Calculated properties

| formula | symmetry | case | experimental value | theory | result |
|---|---|---|---|---|---|
| F48 In7 Ir1 Sc8 | #148 | - | - | HSE06 | calculated bandgap 4.63 eV |
| Al3 Ir1 Zr2 | #166 | - | - | r²SCAN | density 7.41 g/cm^3; E_hull (compound itself excluded from the hull) 20 meV per atom; cohesive energy (E_coh) 5.71 eV/atom; DOS at EF 0.51 per eV per atom |
| BaSiF6 | R-3m | - | - | an estimate of Ce³⁺'s light (PBEsol ΔSCF and a learned potential's force constants) | estimated Stokes shift for trivalent cerium 0.33 eV; predicted full width at half maximum of each of the two Ce³⁺ emission sub-bands at room temperature 226 meV |
| ordered Ga0.75Al0.25N | #8 | - | Ga0.75Al0.25N (alloy): optical gap 4.2 eV (film, nanostructure, 10 K, approximate absorption edge, waveguide layer in GaN quantum dot heterostructure, photoluminescence excitation) | HSE06 | calculated bandgap 3.71 eV |
| Ba2 La2 Se5 | #63 | - | - | r²SCAN | shear modulus of elasticity 18 GPa; Young modulus 48 GPa |
| Ca2Au3 | Immm | - | - | r²SCAN | minimum site-exchange energy of two unlike atoms 1.57 eV |
| Ag8Ga7SbO16 | R-3m | no spin | - | HSE06 | calculated bandgap 0.00 eV |
| Cd1 Cu2 S4 Sn1 | #31 | - | - | r²SCAN | incompressibility 71 GPa |
| Cu16 Hg7 Ir1 S8 Si8 Te24 (1 1 -2) | #8 | - | - | r2SCAN+rVV10 | surface formation energy 0.48 J/m2 |
| Ir3 Ni3 Ti2 | #47 | - | - | r2SCAN+rVV10 | shear modulus of elasticity 141 GPa; Young modulus 358 GPa |
| ReCu3Si8P12 | P1 | - | - | r²SCAN | cell volume per atom 18.0 A^3/atom |
| Ag4 Br5 Cu1 | #160 | - | - | r2SCAN+rVV10 | density 5.38 g/cm^3; E_hull (compound itself excluded from the hull) 81 meV per atom; cohesive energy (E_coh) 2.76 eV/atom |
| Ir1 Ni3 Sc4 (0 0 1) | #47 | - | - | r²SCAN | ΔE_ads of undissociated CH4 at the r²SCAN level -0.13 eV |
| Au2 In1 Mg7 (0 0 1) | #139 | - | - | BEEF-vdW, on RPBE's structures | ΔE_ads of Cl* (DFT, BEEF-vdW) -2.37 eV |
| Ca1 O4 Sc2 | #62 | - | - | HSE06 | magnetization M 0.00 μB per atom |
| wurtzite AlN | P63mc | - | - | PBEsol with ACBN0's U's | average ACBN0 Hubbard U on the p orbitals of the most electronegative anion 7.7 eV |
| CsCl-type YSb | Pm-3m | (211) surface | - | r2SCAN+rVV10 | surface formation energy 0.66 J/m2 |
| Ni3 Ta2 (1 1 1) | #129 | no spin | - | r²SCAN | workfunction 4.47 eV |
| TlHoTe2 | R-3m | (10-17) surface | - | r2SCAN+rVV10 | surface formation energy 0.44 J/m2 |
| Ag11 F72 Na1 V12 | #12 | - | - | r²SCAN | density 3.79 g/cm^3; E_hull (compound itself excluded from the hull) 9 meV per atom; cohesive energy (E_coh) 4.17 eV/atom |
| BaSr3Ti4O12 | I4mm | (211) surface | - | r²SCAN | surface formation energy 1.16 J/m2 |
| Al1 Cd1 Ni1 O4 | #15 | - | - | r²SCAN | incompressibility 180 GPa |
| Cr1 Ta7 | #166 | - | - | r2SCAN, at 300 K with vibrations | r2SCAN volume at room temperature including vibrational effects 17.63 A^3/atom |
| Au1 Ge1 Y2 (1 1 0) | #38 | - | - | r²SCAN | workfunction 3.48 eV |
| Cd1 In1 Sb1 Te1 (11-20) | #160 | - | - | r2SCAN+rVV10 | VBM depth below vacuum 5.11 eV |
| ruarsite (RuAsS) | - | - | - | G₀W₀@r2SCAN (with r2SCAN's spin-orbit coupling added) | calculated min. direct gap (G0W0, incl. SOC) 1.53 eV; calculated G₀W₀+SOC gap difference Eg(direct) − Eg(fundamental) 0.20 eV |
| Ba3 In2 O6 | #139 | - | band gap 2.8 eV (tetragonal, powder) | an optimally tuned hybrid with spin-orbit coupling | calculated bandgap 2.66 eV |
| Al1 Cu1 Mg2 S4 | #121 | - | - | HSE06 | calculated direct band gap 3.47 eV; density 2.68 g/cm^3; E_hull (compound itself excluded from the hull) 19 meV per atom |
| Ge3 Ni1 Zr3 | #12 | O in an interstitial position | - | r²SCAN | binding energy Eb of one inserted O atom 3.49 eV; V(host + one O atom) − V(host) 6.1 Å3; difference in total cell magnetic moment (with minus without one interstitial O atom) 0.00 μ_B |
| HfV2O7 | Pa-3 | - | HfV2O7 (Pa-3): Young's modulus 73 GPa (film, nanoindentation) | r2SCAN+U | shear modulus of elasticity 34 GPa; Young modulus 89 GPa |
| O1 Sc2 Zr1 (1 1 0) | #65 | - | - | r2SCAN+rVV10 | surface formation energy 1.80 J/m2 |
| Bi24 Ir1 Se24 Te23 (0 0 1) | #8 | - | - | r2SCAN+rVV10 | surface formation energy 0.37 J/m2 |